Calculated properties

* CaSiF6 in R-3, neutral O interstitial, 32-atom cell: DD-r²SCANH calculated widest DOS gap near the Fermi level EF 11.83 eV, calculated electronic gap between occupied and empty levels 11.83 eV
* vacancy-ordered double perovskite Rb2HfCl6 in Fm-3m, Te substituting for Hf, 1 in 4: BLYP calculated widest DOS gap near the Fermi level EF 3.271 eV, calculated electronic gap between occupied and empty levels 3.271 eV
* K₃BAs₂ in C2/c, No. 15, sulfur atom occupying an arsenic lattice site, 1 in every 8 substituted: DFT-HSE06 calculated widest DOS gap near the Fermi level EF 1.008 eV, calculated electronic gap between occupied and empty levels 0.728 eV, total spin magnetic moment of the cell 1 μ_B, highest spin moment of any atom 0.206 μ_B
* LiCa₂NTe in P4/mmm, No. 123, neutral missing lithium atom, 30 atoms/cell: DFT-HSE06 calculated widest DOS gap near the Fermi level EF 1.172 eV, calculated electronic gap between occupied and empty levels 0.000 eV, total spin magnetic moment of the cell 1 μ_B, highest spin moment of any atom 0.186 μ_B
* CdGa2SnO6 in C2/c, Sb substituting for Sn, 1 in 4: DFT-PBEsol calculated widest DOS gap near the Fermi level EF 1.325 eV, calculated electronic gap between occupied and empty levels 0.000 eV
* MnGaAlO₄ in Cmcm, No. 63: B1WC (remark: not the ground state) calculated widest DOS gap near the Fermi level EF 2.113 eV, calculated electronic gap between occupied and empty levels 2.113 eV, highest spin moment of any atom 4.569 μ_B
* ilmenite MgTiO₃, indium atom occupying a titanium lattice site, 1 in every 8 substituted: DFT-HSE06 calculated widest DOS gap near the Fermi level EF 4.566 eV, calculated electronic gap between occupied and empty levels 0.000 eV, total spin magnetic moment of the cell 1 μ_B, highest spin moment of any atom 0.207 μ_B; vs lab value: undoped MgTiO3 (geikielite, R-3): band gap 3.7 eV
* MgGa2SnO6 in R3, neutral Mg vacancy, 40-atom cell: SOGGA calculated widest DOS gap near the Fermi level EF 2.177 eV, calculated electronic gap between occupied and empty levels 0.101 eV
* ZnIn₂Se₄ in P4̄2m, No. 111, tellurium atom occupying a selenium lattice site, 1 in every 16 substituted: DFT-HSE06 calculated widest DOS gap near the Fermi level EF 1.669 eV, calculated electronic gap between occupied and empty levels 1.669 eV; vs lab value: undoped ZnIn2Se4 (phase not stated): band gap 1.82 eV (single crystal, photoelectric measurements)
* chalcopyrite CuGaS₂ in I4̄2d, No. 122: DD-r²SCANH calculated widest DOS gap near the Fermi level EF 2.244 eV, calculated electronic gap between occupied and empty levels 2.244 eV; vs lab value: band gap 2.4 eV (chalcopyrite, 300 K)
* AgSe₂O₅ in P1̄, No. 2: sX-LDA (remark: doubtful: the cells may be in different spin or electronic states, so their differences needn't come from the stated change) calculated widest DOS gap near the Fermi level EF 2.389 eV, calculated electronic gap between occupied and empty levels 0.000 eV
* Sr₂SnO₄ in P4₂/ncm, No. 138, barium atom occupying a strontium lattice site, 1 in every 8 substituted: HSEsol calculated widest DOS gap near the Fermi level EF 4.715 eV, calculated electronic gap between occupied and empty levels 4.715 eV; vs lab value: undoped Sr2SnO4 (Cmce): optical gap 4.6 eV (roughly, at an unstated temperature, by optical absorption)